Crystal	Space group	System	Method	Remark	Result	lab value
NbSe2	-	sheet	PBEsol	-	DOS within ~0.2 eV of EF 0.684 states/eV per atom; average in-plane Young's modulus of the sheet 76.26 N/m	-
In3Au2CuSn6	P-3m1	on the lattice of Pd3Au2CuSn6	revPBE	-	DOS within ~0.4 eV of EF 0.373 states/eV per atom	-
CrTi2VC4	C2/m, monoclinic	(100) biaxial strain, ε = -1.6%	LDA	-	DOS within ~0.2 eV of EF 0.436 states/eV per atom	-
hexagonal ZnS	-	-	PET-OMat-S (machine-learned potential)	-	volume 20.2 Å³/atom	volume = 19.81 Å³/atom (diffraction)
InIO3	P63	-	PBE	doubtful	calculated E_gap 0.00 eV	-
cubic BaTiO3	Pm-3m	-	PBEsol	-	total energy with respect to the Amm2 structure 5.09 meV atom⁻¹	-
YGaAl2O6	R32	R3 order with 75% unlike pairs	MACE-MPA-0 (machine-learned potential)	-	E_form -2.91 eV/atom	-
Tl2SnCl6	Fm-3m, cubic	-	r2SCAN0	-	calculated E_gap 4.74 eV	-
In3Cu5O4	Cm, monoclinic	external pressure of 5 GPa	r2SCAN	-	volume 14.9 Å³/atom	-
FeZrF6	Fm-3m, cubic	-	PBEsol	-	ρ 3.273 g/cm³; average nearest-neighbor distance ⟨dNN⟩ 2.016 Å; a 8.092 Å; average nearest-neighbor distance at the 6-coordinate Fe site 2.032 Å	a = 8.086 Å (ordered ReO3 type, cubic, 298 K)
CuCrHfSe4	P2/m	-1% uniaxial strain along [001]	PBEsol	-	total magnetic moment per atom 0.43 μB per atom	-
NaAlSSe	R3m	-	revPBE+D3(BJ)	-	calculated E_gap 1.13 eV	-
ordered Sb2Se0.5S2.5	P21/m, monoclinic	-	vdW-DF-cx	-	volume 24.0 Å³/atom	-
Al2NP	P3m1, trigonal	-	r2SCAN+D3(BJ)-ATM	-	E_form -0.57 eV/atom	-
CuTe	-	2D slab	PBEsol	-	vacuum work function 4.40 eV	-
Bi2O2Se	I4/mmm	+3% uniaxial strain along [001]	MACE-MPA-0+D3(BJ) (machine-learned potential)	-	frequency of the lowest Γ-point optical mode (negative values denote imaginary frequencies) 52.74 cm⁻¹	-
MgSnN2	R3m, rhombohedral	(11-20) biaxial strain, ε = +1%	LDA	-	frequency of the lowest Γ-point optical mode (negative values denote imaginary frequencies) 114.5 cm⁻¹	-
CsSnF3	Pm-3m, cubic	-	WC	-	calculated smallest direct gap 1.350 eV	-
CuAl3	C2/m, monoclinic	+2.4% uniaxial strain parallel to [100]	PBEsol	-	a 9.196 Å; b-axis lattice constant 2.774 Å; unit-cell parameter c 4.744 Å; ρ 4.052 g/cm³; average nearest-neighbor distance ⟨dNN⟩ 2.662 Å; minimum distance from Cu to its nearest neighbors 2.642 Å	-
pyrargyrite (Ag3SbS3)	R3c	at 1 GPa	PBE	-	hole effective mass (harmonic mean over directions) 0.500 m₀	-
B1 ZnO	-	(001) biaxial strain, ε = +3%	LDA	-	strain energy 14.50 meV atom⁻¹; direction-averaged in-plane stress σip (positive for tension) 7.647 GPa	-
WMoTeSe3	P1	-	r2SCAN+rVV10	-	hole effective mass (harmonic mean over directions) 1.018 m₀	-
ZrWMo2S8	Pmm2	+2% uniaxial strain along [100], other dimensions held	PBE+D3(BJ)	-	average nearest-neighbor distance ⟨dNN⟩ 2.429 Å; minimum distance from S to its nearest neighbors 2.415 Å; first-shell S bond distance (max.) 2.562 Å	-
FePt2Ni4	R-3m, rhombohedral	(0001) biaxial strain, ε = -1.6%	PBE	-	total magnetic moment per atom 0.85 μB per atom	-
Ga3Al3P5Sb	P3m1, trigonal	-	GFN1-xTB (tight binding)	-	frequency of the lowest Γ-point optical mode (negative values denote imaginary frequencies) 26.86 cm⁻¹	-
PdPtNi2	Cmmm, orthorhombic	-	PBEsol	-	total magnetic moment per atom 0.51 μB per atom	-
SrBiSbO6	P312, trigonal	external pressure of 20 GPa	r2SCAN	-	volume 12.9 Å³/atom	-
Al2SeS	P-3m1	-	PBE+D3(BJ)	-	ρ 2.987 g/cm³; average nearest-neighbor distance ⟨dNN⟩ 2.382 Å; a 3.636 Å; unit-cell parameter c 16.02 Å; average nearest-neighbor distance at the 4-coordinate Al site 2.428 Å	-
Sc2MoN2O2	P-6m2, hexagonal	-	PET-OMat-S (machine-learned potential)	without LO-TO splitting	highest optical phonon frequency at Γ 642 cm⁻¹	-
GaAlO3	R3, rhombohedral	(0001) biaxial strain, ε = +2.25%	GLLB-SC	-	calculated E_gap 5.54 eV	GaAlO3 (alloy, R-3c): band gap = 6.45 eV (film, XPS energy-loss onset)
FeCo2PtB4	Pm, monoclinic	-	r2SCAN	doubtful: it includes the strain energy of another functional's geometry	E_form -0.12 eV/atom	-
Li3BiO4	Pmn21, orthorhombic	-	BLYP	-	electron effective mass m* 0.58 m₀	-